Calculated properties

B2 OsTi, (210) surface
functional: r²SCAN
specific surface energy: 3.46 J/m2

3R-copper gallium oxide
functional: r²SCANh
calculated lowest direct bandgap: 3.35 eV
bandgap calculated with spin–orbit coupling (SOC): 2.18 eV
D_calc: 6.34 g/cm3
formation energy ΔEcp relative to the most competing phases: -20 meV per atom
experimental value: band gap = 2.55 eV (powder, optical absorption), density = 6.034 g/cm³ (X-ray); CuGaO2 (Pna21): band gap = 1.47 eV (powder, diffuse reflectance absorption edge)

Pd2S3 (Pmmn)
functional: r²SCAN+rVV10
net magnetization: 0.00 Bohr magnetons per atom

orthorhombic HgAg₂BaF₆ (No. 65), (110) surface
functional: r²SCAN
specific surface energy: 0.25 J/m2

tetragonal Nb₅Sb₄ (No. 87), (110) surface
functional: RPBE
DFT (RPBE) adsorption energy for H*: 0.31 eV
OH adsorption energy (RPBE): -0.598 eV
DFT-RPBE adsorption energy of atomic hydrogen minus that of OH: 0.91 eV

orthorhombic HfGeTe₄ (No. 36)
functional: r²SCAN+rVV10
E_form of the lowest-energy stoichiometric antisite pair: 0.76 eV

monoclinic ZnAg₂GeSeS₃ (No. 8)
functional: r²SCAN
r2SCAN electronic dielectric constant: 7.04

trigonal ZrGd₂N₃ (No. 164)
functional: r²SCAN
volume: 14.0 Å3/atom